First-principles data

PET-OMat-S (machine-learned potential) gives orthorhombic Ti3Mn3InAs (Amm2) (remark: without LO-TO splitting) a highest zone-center phonon of 287 cm⁻¹.

LDA gives hexagonal CdMg (P-6m2) a density of states within about 0.2 eV of the Fermi level of 0.288 states/eV per atom and a mean Fermi velocity of 11.23 10⁵ m/s.

PET-OMat-S+D3(BJ) (machine-learned potential) predicts that rhombohedral ScGaN2 (R3m) has a formation energy of -1.11 eV per atom.

BLYP gives hexagonal Ta2CrN3 (P-6m2) (external pressure of 4 GPa) (remark: doubtful) a volume of 10.4 Å³ per atom.

HSE06@PBE gives NaCl-type strontium sulfide a calculated smallest direct gap of 3.995 eV. In experiments on it, the smallest direct gap is 4.83 eV (NaCl type, single crystal, 2 K, direct gap at X point).

PBE gives orthorhombic CoPdF4 (Cmmm) a volume of 13.2 Å³ per atom.

LDA predicts that phoenicochroite (CrPb2O5) (uniaxial strain ε = +1.6% along [100]) has a volume of 15.3 Å³ per atom. Experimentally, unstrained CrPb2O5 (C2/m) has a volume of 16.03 Å³/atom (diffraction).

PBE predicts that cubic Mo3Ga (Pm-3n) (cell parameters taken from V3Ga) has a mean distance to the nearest neighbour of 2.464 Å and a mean distance from the Mo site to its 14 nearest neighbours of 2.782 Å.

r²SCAN gives Ag5SnPbO6 (P312) (-2.25% uniaxial strain along [11-20], other dimensions held) a mean distance to the nearest neighbour of 2.143 Å, a shortest distance from Sn to its first shell of neighbours of 2.085 Å and a longest distance from Sn to its first shell of neighbours of 2.092 Å.

GW (G0W0@PBE) predicts that zinc blende ZnS (F-43m) has a calculated smallest direct gap of 3.377 eV. When it is measured, the band gap is 3.7 eV (zincblende, 300 K).

PBEsol predicts that Mg2SSe (P3m1) (+1% uniaxial strain along [0001]) has an energy relative to the unstrained cell of 0.363 meV/atom and a uniaxial stress, positive in tension of 0.502 GPa.

r2SCAN+rVV10 gives monoclinic WReS4 (Pm) a density of states within about 0.4 eV of the Fermi level of 0.263 states/eV per atom.

PBE gives cubic Ta3Mn2FeC (Fd-3m) a lattice constant a of 11.42 Å.

PBE gives tetragonal CZTSe (I-42m) (biaxially strained by +1.5% in the (100) plane, cell otherwise fixed) (remark: without LO-TO splitting) a highest zone-center phonon of 205 cm⁻¹. Measurements on unstrained Cu2ZnSnSe4 (I-4) find a highest zone-centre phonon of 236 cm⁻¹ (powder, Raman).

SevenNet-0 (machine-learned potential) gives α-silicon nitride (under biaxial strain of -3.6% in the (0001) plane) an energy relative to the unstrained cell of 39.93 meV/atom and a mean in-plane stress, positive in tension of -16.83 GPa.

PBE+SOC gives a 2D sheet of germanium telluride (in-plane εxx = εyy = +0.5%) an ionization energy of 4.01 eV.

PBE predicts that SiO2 (I41/amd) has a formation energy of -2.50 eV per atom. Experimentally, SiO2 (alpha quartz, P3121) has a formation enthalpy of -910.94 kJ/mol, or -3.1471 eV/atom.

GFN1-xTB (tight binding) predicts that cubic SiSn (Fm-3m) (under biaxial strain of +0.75% in the (001) plane) has a lowest optical phonon at the zone centre (negative if imaginary) of 295.6 cm⁻¹.

PBEsol predicts that alpha′-CoFe (external pressure of 12 GPa) has a lattice constant a of 2.764 Å, a density of 9.028 g/cm³, a mean distance to the nearest neighbour of 2.393 Å, a shortest distance from Co to its first shell of neighbours of 2.393 Å, a longest distance from Co to its first shell of neighbours of 2.393 Å and a change in volume of -4.854 %. When CoFe (wairauite, Pm-3m) at ambient pressure is measured, the density is 8.2 g/cm³. When CoFe (Pm-3m) at ambient pressure is measured, a = 2.857 Å (diffraction).

PBEsol predicts that a 2D sheet of VReSe2S2 (uniaxial strain εyy = -0.5%, y in-plane and ⊥ shortest lattice vector) (remark: doubtful) has an ionization energy of 5.42 eV.

PBE0@PBE predicts that monoclinic MgZnSi2O6 (Cm) (under biaxial strain of +1.5% in the (100) plane) has a calculated band gap of 6.31 eV.

GFN1-xTB (tight binding) predicts that monoclinic Si4GeSn3 (P2) (under biaxial strain of -2% in the (001) plane) has a volume of 24.3 Å³ per atom.

PBE predicts that Li8SrMgB4O12 (P2/m) has a mean distance from the Mg site to its 6 nearest neighbours of 2.230 Å.

r2SCAN+rVV10 gives orthorhombic InB2P3 (Fmm2) a density of states within about 0.2 eV of the Fermi level of 0.068 states/eV per atom.

RPBE gives 4H-Au (P63/mmc) (-1.5% uniaxial strain along [0001]) a volume of 18.7 Å³ per atom. Experiment gives unstrained Au (Fm-3m) a volume of 16.96 Å³/atom (diffraction).

LDA gives tetragonal copper dialuminide (I4/mmm) (cell parameters taken from RuAl2) a density of states within about 0.2 eV of the Fermi level of 0.403 states/eV per atom and a mean Fermi velocity of 10.12 10⁵ m/s.

PET-OMAD-S (machine-learned potential) gives CuAu-type copper indium diselenide an energy relative to the I-42d structure of 1.11 meV/atom.

rigid-ion Morse (force field) gives rhombohedral manganese(II) oxide (R-3m) (under biaxial strain of -1% in the (0001) plane) (remark: doubtful) an energy relative to the unstrained cell of 1.770 meV/atom and a mean in-plane stress, positive in tension of -2.633 GPa.

PBE predicts that monoclinic GeSiN2O (P2_1) has a volume of 13.2 Å³ per atom.

PBE gives tetragonal iron (I4/mmm) ([100], [001] shear strain component = +2.25%) a magnetic moment of 0.00 μB per atom. Experimentally, Fe (bct, I4/mmm) has a saturation moment per atom of 2.2 μB (40 K, 0.8 nm film on MgO(001), Au capped, polarised neutron reflection).

rVV10 predicts that trigonal W4S3Te5 (P3m1) has a volume of 23.2 Å³ per atom.

SevenNet-0 (machine-learned potential) gives rhombohedral Fe2Co3Pd3 (R-3m) a formation energy of 0.02 eV per atom.